{"compound": "D022 VNi3", "method": "PBEsol", "θ_D^el [K]": 541.2}
{"compound": "In5Sn intermetallic", "space_group": "R32, No. 155", "method": "PBEsol", "D_calc [g/cm3]": 7.423, "average distance from each atom to its closest neighbor [Å]": 3.278, "unit-cell parameter a [Å]": 5.678, "c-axis length [Å]": 16.65, "average distance from the In site to its 12 nearest neighbors [Å]": 3.319}
{"compound": "chalcopyrite-type LiPN2", "system": "+1% uniaxial strain along [100]", "method": "PBEsol", "c-axis length [Å]": 7.206, "D_calc [g/cm3]": 2.929, "average distance from each atom to its closest neighbor [Å]": 1.756, "minimum distance from Li to its nearest neighbors [Å]": 2.093, "maximum first-shell Li–neighbour separation r_max [Å]": 2.093, "average strain perpendicular to the loading direction [%]": -0.237, "measured": "unstrained LiPN2 (I-42d): a = 4.575, c = 7.118 Å (diffraction)"}
{"compound": "Sn7Ge", "space_group": "P-43m", "method": "PBEsol", "hardness (Vickers, empirical estimate) [GPa]": 3.502, "polycrystalline longitudinal elastic wave velocity v_l [km/s]": 3.648, "v_t (polycrystal) [km/s]": 2.028, "θ_D^el [K]": 209.1}
{"compound": "rutile-type SiO2", "system": "-2.4% uniaxial strain along [110]", "method": "GLLB-SC", "CBM effective mass [m_e]": 0.46, "measured": "SiO2 (amorphous): electron mass = 0.5 m_e (film, tunnelling effective mass, thermally grown thin oxide, Fowler-Nordheim tunnelling)"}
{"compound": "alpha-BeSO4", "method": "PBEsol", "ΔH_f [eV atom⁻¹]": -1.96, "measured": "formation enthalpy = -287 kcal/mol (α, 298 K)"}
{"compound": "TiRu2Ga", "space_group": "P4/mmm", "method": "PBEsol", "⟨ρλ⟩ (orientational average) [10⁻¹⁶ Ω m²]": 9.922, "ρ_0λ within the basal plane [10⁻¹⁶ Ω m²]": 11.52, "c-axis resistivity–mean free path product [10⁻¹⁶ Ω m²]": 7.769, "Poisson's ratio ν_H in the Hill approximation": 0.314, "polycrystalline longitudinal elastic wave velocity v_l [km/s]": 6.143, "v_t (polycrystal) [km/s]": 3.197}
{"compound": "CuAu-ordered Ga0.5Al0.5As", "system": "+0.8% uniaxial strain along [001]", "method": "GFN1-xTB (tight binding)", "total energy per atom referenced to zero strain [meV atom⁻¹]": 0.232, "uniaxial stress (tension positive) [GPa]": 0.415}
{"compound": "TiNb2C3", "space_group": "P-3m1", "method": "PBEsol", "calculated band gap E_g [eV]": 0.00}
{"compound": "ordered Na0.25Li0.75F", "space_group": "Pm-3m, No. 221", "method": "PBEsol", "D_calc [g/cm3]": 2.645, "average distance from each atom to its closest neighbor [Å]": 2.111, "unit-cell parameter a [Å]": 4.221, "average distance d_avg from Li to the 6 nearest atoms [Å]": 2.111, "average distance d_avg from Na to the 6 nearest atoms [Å]": 2.111}
{"compound": "Ga2AlP2As", "space_group": "P3m1, No. 156", "method": "MACE-MPA-0 (machine-learned potential)", "elastic stiffness constant C44 [GPa]": 35.56, "Poisson's ratio ν_H in the Hill approximation": 0.289, "hardness (Vickers, empirical estimate) [GPa]": 6.072, "polycrystalline longitudinal elastic wave velocity v_l [km/s]": 5.924, "v_t (polycrystal) [km/s]": 3.225, "θ_D^el [K]": 383.9}
{"compound": "ordered Zn0.25Cd0.75S", "space_group": "P-43m, No. 215", "method": "PBEsol", "K_0 [GPa]": 65}
{"compound": "D022-TiGa3", "method": "PBEsol", "unit-cell parameter a [Å]": 3.745, "c-axis length [Å]": 8.677, "D_calc [g/cm3]": 7.014, "average distance from each atom to its closest neighbor [Å]": 2.648, "measured": "a = 3.789, c = 8.734 Å (D022)"}
{"compound": "fluorite-type NbH2", "space_group": "Fm-3m", "method": "PBE", "cell volume per atom [Å3/atom]": 7.9, "measured": "volume = 7.92 Å³/atom (diffraction)"}
{"compound": "ordered Hf0.5Ti0.5N", "space_group": "P-6m2, No. 187", "method": "r2SCAN", "ΔH_f [eV atom⁻¹]": -1.81}
{"compound": "rhombohedral GeTe", "system": "-2% biaxial strain in the (0001) plane", "method": "HSE06", "remark": "doubtful: the step to a band edge, which was taken from another method's bands, may not hold here", "calculated band gap E_g [eV]": 0.35, "measured": "unstrained GeTe (distorted rock salt, R3m): band gap = 0.6 eV"}
{"compound": "cubic GaAs", "system": "-1.5% uniaxial strain along [110], other dimensions held", "method": "PBE0@PBE", "calculated band gap E_g [eV]": 1.97, "measured": "unstrained GaAs (zincblende, F-43m): band gap = 1.43 eV"}
{"compound": "ruarsite (RuAsS)", "space_group": "P2_1/c, No. 14", "method": "PBEsol", "G_VRH [GPa]": 112.1, "Hill-averaged Young's modulus [GPa]": 276.6, "Poisson's ratio ν_H in the Hill approximation": 0.234, "polycrystalline longitudinal elastic wave velocity v_l [km/s]": 6.681, "v_t (polycrystal) [km/s]": 3.936}
{"compound": "yttrium scandium aluminum nitride YScAl2N4", "space_group": "R-3m, No. 166", "method": "PET-OMAD-S (machine-learned potential)", "K_0 [GPa]": 204}
{"compound": "cubic AlP", "method": "PW91", "cell volume per atom [Å3/atom]": 20.8}
{"compound": "IrCu intermetallic", "space_group": "P-6m2, No. 187", "method": "PBEsol", "cell volume per atom [Å3/atom]": 13.0}
{"compound": "CsCl-type RuSi", "space_group": "Pm-3m", "method": "PBEsol", "unit-cell parameter a [Å]": 2.910, "D_calc [g/cm3]": 8.702, "average distance from each atom to its closest neighbor [Å]": 2.520, "measured": "a = 2.9 Å (α, CsCl type), density = 8.5 g/cm³ (β, B2)"}
{"compound": "sodium telluride Na2Te", "space_group": "Fm-3m, No. 225", "system": "-1.6% biaxial strain in the (001) plane", "method": "PBEsol", "remark": "without LO-TO splitting", "highest optical phonon frequency at Γ [cm-1]": 158}
{"compound": "CaZn2P2", "space_group": "P-3m1", "system": "at 5 GPa", "method": "PBEsol", "cell volume per atom [Å3/atom]": 17.5, "measured": "CaZn2P2 (P-3m1) at ambient pressure: volume = 19.31 Å³/atom (diffraction)"}